First-principles data

Ta$_6$FeRu [Amm2, #38], 1 + 1 superlattice by PET-OMat-S (machine-learned potential) -> bulk modulus B 205 GPa
HfAuIn [F$\bar{4}$3m, #216] by PBEsol -> bulk modulus B 128 GPa
Pt2Mo-type MoNi$_2$ by r2SCAN -> bulk modulus B 256 GPa
rock-salt ZrN by PBEsol -> bulk modulus B 270 GPa; vs lab value: bulk modulus = 216 GPa (single crystal, from measured single-crystal elastic constants)
Mo$_3$WTe$_2$S$_2$Se$_4$ [Pm, #6], 2 + 2 superlattice by MACE-MPA-0+D3(BJ) (machine-learned potential) -> bulk modulus B 55 GPa
LaCuSi [P63/mmc] by r2SCAN -> bulk modulus B 87 GPa
ordered Ta$_{1.5}$Nb$_{1.5}$Pt [R32, #155], 1 + 1 superlattice by PET-MAD-S 1.6 (machine-learned potential) -> bulk modulus B 177 GPa
C54 TiSi$_2$ [Fddd, #70] by PET-OMat-S (machine-learned potential) -> bulk modulus B 134 GPa; vs lab value: bulk modulus = 148.9 GPa (single crystal, Hill average of Nakamura's measured elastic constants)
Ca2Eu2As2O [I4/mmm], 1 + 1 superlattice by SevenNet-0 (machine-learned potential) -> bulk modulus B 52 GPa
Zr$_2$PtCo$_3$Ge$_4$ [P$\bar{4}$m2, #115] by MACE-MPA-0 (machine-learned potential) -> bulk modulus B 172 GPa
ordered Sn$_{0.5}$Ge$_{0.5}$Se$_2$ [P222$_1$, #17], 2 + 2 superlattice by PBEsol -> bulk modulus B 15 GPa
MgCdCo$_2$Ni$_2$In$_2$ [P$\bar{4}$m2, #115], 1 + 1 superlattice by PET-OMat-S (machine-learned potential) -> bulk modulus B 112 GPa
rock-salt InP [Fm$\bar{3}$m, #225] by PBEsol -> bulk modulus B 85 GPa; vs lab value: bulk modulus = 130 GPa (6-coordinate, high-pressure phase)
HfZrTiRuN4 [P2/m], 1 + 1 superlattice by PET-MAD-S 1.6 (machine-learned potential) -> bulk modulus B 248 GPa
AgNi [Cmmm, #65] by PET-OMat-S (machine-learned potential) -> bulk modulus B 124 GPa
Ba$_2$Ca$_4$SeTe$_5$ [C2/m, #12] by PET-OMAD-S+D3(BJ) (machine-learned potential) -> bulk modulus B 41 GPa
Ni$_4$In$_3$Sn$_3$ [P2/c, #13], 2 + 2 superlattice by PET-OMat-S (machine-learned potential) -> bulk modulus B 89 GPa
In$_2$H$_2$SeS [P1, #1], 1 + 1 superlattice by PET-OMAD-S+D3(BJ) (machine-learned potential) (remark: doubtful: it relaxed to a cell whose proportions differ from the given one's by over 8%) -> bulk modulus B 19 GPa
ordered Mg$_{0.5}$Zn$_{0.5}$S [P3m1, #156], 1 + 1 superlattice by BLYP+U -> bulk modulus B 55 GPa
Ti$_2$Co$_4$IrPt [P4/mmm, #123], 1 + 1 superlattice by PET-OMat-S (machine-learned potential) -> bulk modulus B 202 GPa
ordered Cd$_{0.5}$Hg$_{0.5}$Se [P$\bar{4}$m2, #115], 2 + 2 superlattice by r2SCAN -> bulk modulus B 51 GPa
CaSn2S3 [P-3m1] by PET-MAD-S 1.6 (machine-learned potential) -> bulk modulus B 59 GPa
LiCoIrSi [R$\bar{3}$m, #166], 2 + 2 superlattice by PBEsol -> bulk modulus B 217 GPa
CsRbBr2Cl4 [R-3m], 1 + 1 superlattice by SevenNet-l3i5 (machine-learned potential) -> bulk modulus B 9 GPa
Ru3Co2Ni [P3m1] by MACE-MPA-0 (machine-learned potential) -> bulk modulus B 235 GPa
KNaTe [P4/nmm] by PET-MAD-S 1.6 (machine-learned potential) -> bulk modulus B 18 GPa
CoPt$_2$NiAl$_4$ [Pmmm, #47] by PBEsol -> bulk modulus B 188 GPa
Cd$_2$In$_2$BiSbSe$_2$ [Pm, #6], 1 + 1 superlattice by PET-OMat-S (machine-learned potential) -> bulk modulus B 36 GPa
AgGaS$_2$ [P$\bar{4}$m2, #115] by PBEsol -> bulk modulus B 72 GPa; vs lab value: AgGaS2 (I-42d): bulk modulus = 66.8 GPa
ordered Fe$_3$Si$_{0.5}$Ge$_{0.5}$ [Pm$\bar{3}$, #200], 1 + 1 superlattice by LDA -> bulk modulus B 216 GPa
Cu$_2$C$_2$N$_2$SeS [Pm, #6], 1 + 1 superlattice by PBEsol -> bulk modulus B 52 GPa
Ga$_4$P$_2$SbAs [Pm, #6], 2 + 2 superlattice by PET-OMAD-S (machine-learned potential) -> bulk modulus B 66 GPa